With r²SCAN, we obtain for N4Ti3Zr (Pm-3m) a bulk modulus of 282 GPa. With r²SCAN, we obtain for HfO4Zr (P21) a depth of the self-trapped hole's level of 1.62 eV and a hole self-trapping energy of 0.582 eV. With r²SCAN, we obtain for a (20-1)-oriented Co2La4Sn5 surface (C2/m) an adsorption energy of whole NH3 in r2SCAN of -0.89 eV. Calculations on As2Ba2CuO8 (C2/m) with HSE yield a calculated band gap of 4.19 eV. Calculations on a (100)-oriented Se3Sr surface (P-421m) with r²SCAN yield an ionization energy of 5.63 eV. With LDA, we obtain for Ba6Cd2In (Fmmm) a magnetic moment of 0.00 μB per atom. With HSE, we obtain for alpha-quartz GeO2 (P3121) a volume of 14.1 Å³ per atom. As measured, it has a volume of 13.54 Å³/atom (298 K, diffraction). With r²SCAN, we obtain for PrEu (P-6m2) (remark: 4f moments left out) a largest atomic moment of 7.30 μB, a magnetisation of 0.00 T, a size of the spin polarisation at Fermi level of 0.00 % and a lead of parallel spins over the best other order of -17 meV per magnetic atom.